Calculated properties

Q: What does r²SCAN+rVV10 give for Ba3AsI3 [P2_1/m]?
A: The computed energy band gap is 1.65 eV.

Task: estimate the r²SCAN result for Gd2MnFeC4 [Pmm2].
Answer: volume 12.8 Å³/atom

Q: What does r²SCAN with independent particles and HSE06's gap, at 589 nm give for CaLiC2N [Cm] (gap: HSE06, wavelength: 589, thickness: 500)?
A: The real refractive index (589 nm) is 2.25 and the birefringence at 589 nm is 0.787.

Task: estimate the PBE result for Mg2CaP2 [P-3m1].
Answer: formation energy from the elements -0.99 eV per atom

Q: What does AFQMC on cohesion (with the RPA's size correction) give for wurtzite aluminium nitride [P6_3mc]?
A: The AFQMC atomization energy per atom is 5.85 eV per atom and the correlation fraction of the cohesive energy (E_coh^corr/E_coh) is 34 %.
Experiment gives it a cohesive energy of 5.83 eV per atom (wurtzite).

Task: estimate the HSE06 result for SnHgNa2Se4 [Pmn2_1].
Answer: computed energy band gap 1.65 eV

Q: What does r²SCAN give for MgAlSi [Pnma]?
A: The magnetization M is 0.00 μB per atom.

Q: What does r²SCAN give for malayaite (SnCaSiO5)?
A: The computed energy band gap is 4.25 eV.

Q: What does PBE give for UNaS2 [R-3m]?
A: The maximum local moment m_max is 2.31 Bohr magnetons, the saturation magnetization is 0.00 T, the magnitude of the spin polarization at the Fermi level is 0.0 % and the magnetic energy difference ΔE = E_other − EFM (lowest-energy other order) is -3 meV per magnetic atom.

Q: What does r²SCAN+U give for NiBiBa2O6 [Fm-3m]?
A: The volume is 13.9 Å³/atom.

Task: estimate the r²SCAN result for Mg2PbO4 [Imma].
Answer: volume 12.3 Å³/atom

Task: estimate the r²SCAN result for NiSc5Si2 [Cmcm].
Answer: volume 19.4 Å³/atom

Task: estimate the PBE result for baddeleyite-type hafnium(IV) oxide (no spin).
Answer: formation energy from the elements -3.46 eV per atom
Experimentally, HfO2 (monoclinic, P21/c) has a formation enthalpy of -3.8457 eV/atom (298 K).

Q: What does PBE give for Ni3InH [P63/mmc] (element: H)?
A: The energy above hull (E_hull) of the H-free host framework is 30 meV per atom.

Task: estimate the HSE06 result for Y2BaS4 [Pnma].
Answer: magnetization M 0.00 μB per atom

Task: estimate the r²SCAN+U+V result for ReCsF4 [I4/mcm] (element: Re).
Answer: average Hubbard interaction ⟨U⟩ by the linear-response (LR) method at the r2SCAN level 1.84 eV and r2SCAN linear-response inter-site V averaged over the ligands 0.33 eV

Q: What does PBE give for barium nickel trioxide (BaNiO3) [P6_3mc]?
A: The volume is 13.7 Å³/atom.
In experiments on it, the volume is 13.20 Å³/atom (diffraction).

Task: estimate the r²SCAN result for BiLi2K [Fm-3m].
Answer: ρ 4.41 g/cm³, energy relative to the most stable decomposition products 62 meV per atom and cohesive energy 2.12 eV per atom

Task: estimate the r²SCAN+rVV10 result for Au2RbBr6Cl [P-1].
Answer: volume 30.8 Å³/atom

Task: estimate the r²SCAN+rVV10 result for magnesium dinitrate (Mg(NO3)2) [Pa-3].
Answer: formation energy from the elements -0.99 eV per atom
In experiments on it, the formation enthalpy is -188.97 kcal/mol (298 K).

Task: estimate the r²SCAN result for HfIr [P4/mmm].
Answer: computed energy band gap 0.00 eV

Task: estimate the HSE06 result for BaNiO3-type barium titanium trisulfide.
Answer: computed Eg (direct) 0.06 eV
In experiments on it, the band gap is 0.35 eV (lowest absorption edge in polarised infrared transmission).

Q: What does r²SCAN give for IrAgCs2F6 [Fm-3m]?
A: The ρ is 6.41 g/cm³, the energy relative to the most stable decomposition products is 36 meV per atom and the cohesive energy is 3.83 eV per atom.

Task: estimate the PBE result for AuKS [Cmcm].
Answer: computed Eg (direct) 2.21 eV